| Compound | Space group | System | Theory | Calculated Eg [eV] | experiment |
|---|---|---|---|---|---|
| RbCsPtC2 | P3m1 | - | hybrid DFT (HSE06) | 1.95 | - |
| Cs2Rb2AuIBr2 | Cmmm | - | hybrid DFT (HSE06) | 4.01 | - |
| Si | Ia-3 | uniaxial strain ∥ [111]: +2.4% | DFT-PBEsol | 0.00 | unstrained Si (Ia-3): band gap 0.03 eV (far-infrared transmission) |
| AuVO3 | Cm | - | DFT (r2SCAN) | 1.40 | - |
| rock salt SrS | Fm-3m | - | hybrid DFT (HSE06) | 3.45 | band gap 4.1 eV (298 K) |
| Sb2SnSe5 | P1 | - | HSE06+D3(BJ) | 1.75 | - |
| ZnSiN2 | I-42d | +2% biaxial strain in the (110) plane | HISS | 5.30 | - |
| Ag2BiGaS4 | I-4 | - | RS-DDH+SOC | 1.68 | - |
| 2H-MoTe2 | - | - | TASK | 1.08 | band gap 0.86 eV (2H, 300 K, near-infrared transmission in diamond anvil cell) |
| double perovskite Sr2AlTaO6 | Fm-3m | +2.4% uniaxial strain along [001], other dimensions held | hybrid DFT (HSE06) | 5.16 | - |
| PbBe7S5Se3 | P3m1 | - | DFT (r2SCAN) | 0.00 | - |
| ordered Na0.5Rb0.5O | Imm2 | - | hybrid DFT (HSE06) | 3.33 | - |
| Ca2Ir2Ag | Immm | - | SCAN+rVV10 | 0.00 | - |
| In2S3 | C2/m | +3% biaxial strain in the (001) plane | hybrid DFT (HSE06) | 1.77 | unstrained In2S3 (I41/amd): band gap 1.96 eV |
| Sn2Cu | C2/c | - | DFT (r2SCAN) | 0.00 | - |
| PdIn2 | I4/mcm | - | HISS+SOC | 0.00 | - |